| crystal | symmetry | method | volume [Å³/atom] | observed |
|---|---|---|---|---|
| RaMnO3 | P6_3/mmc, no. 194 | r²SCAN+U | 14.5 | - |
| CaMn3O6 | R3, no. 146 | r²SCAN+U | 10.8 | CaMn3O6 (P21/c): volume = 10.85 Å³/atom (diffraction) |
| monoclinic PdSe2 | - | optB86b-vdW | 20.3 | PdSe2 (Pbca): volume = 21.20 Å³/atom (diffraction) |
| YbCo6Ge6 | P6/mmm, no. 191 | DFT (r2SCAN) | 13.2 | - |
| Cr2SiO6 | P4_2/mnm, no. 136 | DFT-PBE | 9.0 | - |
| β-AgGaO2 | - | DFT-PBE | 14.2 | volume = 13.59 Å³/atom (293 K, diffraction) |
| Ga(SO4)F | C2/c, no. 15 | r²SCAN+rVV10 | 11.0 | - |
| Cs2CrI4 | P2_1/m, no. 11 | r²SCAN+rVV10 | 46.1 | - |